First-principles data

B19 TiPt was studied in AM05, where its magnetization M equals 0.00 μ_B/atom. corundum-type dititanium trioxide (space group R-3c, no. 167) was studied in r2SCAN0 (remark: in its own antiferromagnetic order), where its magnetization M equals 0.00 μ_B/atom. Within RPBE, hexagonal niobium disilicide is found to have a magnetization M of 0.00 μ_B/atom. Experiment gives MnAs (P63/mmc) a saturation moment per atom of 1.7 μB (NiAs type, extrapolated to 0 K, magnetization). Within r2SCANh, alpha-MnAs (space group P63/mmc) is found to have a magnetization M of 2.00 μ_B/atom. Experiment gives EuRu4Sb12 (Im-3) a saturation moment per atom of 0.4294 μB (1.8 K, magnetisation). EuRu4Sb12 (space group Im-3, no. 204) was studied in r2SCAN+D4, where its magnetization M equals 0.38 μ_B/atom. Within DFT (PBEsol), B2 ScIr (space group Pm-3m) is found to have a magnetization M of 0.00 μ_B/atom. orthorhombic trichromium dicarbide was studied in r2SCAN+rVV10 (remark: in its own antiferromagnetic order), where its magnetization M equals 0.00 μ_B/atom. Within SCAN, heptachromium tricarbide (Cr7C3) (space group Pnma, no. 62) (remark: in its own antiferromagnetic order) is found to have a magnetization M of 0.00 μ_B/atom. infinite-layer LaNiO2 was studied in HSEsol (remark: in its own antiferromagnetic order), where its magnetization M equals 0.00 μ_B/atom. Within AM05, Nb (space group Im-3m) is found to have a magnetization M of 0.00 μ_B/atom. V5Ge3 (space group I4/mcm, no. 140) was studied in HSE06+D3 (remark: in its own antiferromagnetic order), where its magnetization M equals 0.00 μ_B/atom. Within revTPSS, YCo3B2 (space group P6/mmm, no. 191) is found to have a magnetization M of 0.00 μ_B/atom.